BaPdTe (I41md) by r²SCAN + SOC (remark: The undoped crystal's own electrons and holes change the coefficient by 10 μV/K or more up to 10¹⁸ per cm³ at 600 K and up to 10¹⁹ at 900 K, and the second set's often at heavier doping and lower temperature too. Those values hang on the gap, and on giving electrons and holes the same relaxation time. r2SCAN usually makes a gap too narrow. HSE06 gives these bands a gap of 1.08 eV) → σ$_{a}$/τ (undoped, 600 K) 0.020 ×10¹⁸ per Ω m s, σ$_{a}$/τ (undoped, 900 K) 0.36 ×10¹⁸ per Ω m s, undoped electrical conductivity over relaxation time along the c axis at 600 K 0.045 ×10¹⁸ per Ω m s, undoped electrical conductivity over relaxation time along the c axis at 900 K 0.63 ×10¹⁸ per Ω m s
olivine NaYGeO$_{4}$ by DFT (r2SCAN) → root-mean-square displacement of Na along one axis at 0 K 0.064 Å, root-mean-square displacement of Y along one axis at 0 K 0.035 Å, root-mean-square displacement of Ge along one axis at 0 K 0.036 Å, root-mean-square displacement of O along one axis at 0 K 0.058 Å
orthorhombic-I ZrO2 (Pbca), holes by HSE06 + SOC → thermopower at 300 K for a doping level of 1e+18 cm⁻³ 703 uV/K, thermopower at 300 K for a doping level of 1e+19 cm⁻³ 505 uV/K, thermopower at 300 K for a doping level of 1e+20 cm⁻³ 309 uV/K, thermopower at 300 K for a doping level of 1e+21 cm⁻³ 130 uV/K
Ca1 Li1 Sb1 (Pnma), holes in the valence band by r²SCAN + SOC (remark: The undoped crystal's own electrons and holes change the coefficient by 10 μV/K or more up to 10¹⁸ per cm³ at 900 K, and the second set's often at heavier doping and lower temperature too. Those values hang on the gap, and on giving electrons and holes the same relaxation time. r2SCAN usually makes a gap too narrow. HSE06 gives these bands a gap of 1.06 eV) → thermopower at 900 K for a doping level of 1e+18 cm⁻³ 448 uV/K, thermopower at 900 K for a doping level of 1e+19 cm⁻³ 334 uV/K, thermopower at 900 K for a doping level of 1e+20 cm⁻³ 168 uV/K
Ba1 Bi2 Ga2 O7 (C2) by DFT (r2SCAN) → volume 18 Å³ per atom
Mo1 S2 Se4 W2 (P3m1), holes in the valence band by HSE06 + SOC → thermopower at 600 K for a doping level of 1e+18 cm⁻³ 499 uV/K, thermopower at 600 K for a doping level of 1e+19 cm⁻³ 303 uV/K, thermopower at 600 K for a doping level of 1e+20 cm⁻³ 130 uV/K, thermopower at 600 K for a doping level of 1e+21 cm⁻³ 59 uV/K
α-cesium fluorosulfite by DFT (r2SCAN) → band center of the strongest IR absorption 1175 cm^-1, IR intensity of the most intense mode 672 km/mol, sum of infrared (IR) band intensities 1480 km/mol, maximum polar-mode LO frequency ω$_{LO}$ 1231 cm^-1
Sr2CoWO6 (P21/c) by r²SCAN+U → highest lattice vibrational frequency 837 cm^-1, arithmetic mean of the phonon frequencies 316 cm^-1, Debye temp. (from avg. phonon frequency) 607 K, largest gap in the vibrational density of states (VDOS) 88 cm^-1, vibrational energy at 0 K 58.8 meV per atom, specific heat c$_{v}$ at 298 K 0.389 kJ/(kg K)
AgCu2PS4 (Pmn21), electrons by r²SCAN + SOC → thermopower at 300 K for a doping level of 1e+18 cm⁻³ -327 uV/K, thermopower at 300 K for a doping level of 1e+19 cm⁻³ -154 uV/K, thermopower at 300 K for a doping level of 1e+20 cm⁻³ -109 uV/K, thermopower at 300 K for a doping level of 1e+21 cm⁻³ -61 uV/K
As1 Mn1 Na1 (P4/nmm) by DFT (r2SCAN) → highest lattice vibrational frequency 255 cm^-1, highest longitudinal-optic mode frequency at the Brillouin zone centre 253 cm^-1, arithmetic mean of the phonon frequencies 156 cm^-1, Debye temp. (from avg. phonon frequency) 300 K, largest gap in the vibrational density of states (VDOS) 0 cm^-1, vibrational energy at 0 K 29.1 meV per atom
FeAsP (Pmn21) by DFT (r2SCAN) → second-order elastic constant C$_{44}$ 184 GPa, second-order elastic constant C$_{55}$ 99.3 GPa, second-order elastic constant C$_{66}$ 177 GPa
Ge1 O5 Sr1 Ti1 (P2$_{1}$/c) by DFT (r2SCAN) → volume 13 Å³ per atom; vs measured: volume = 12.75 Å³/atom (diffraction)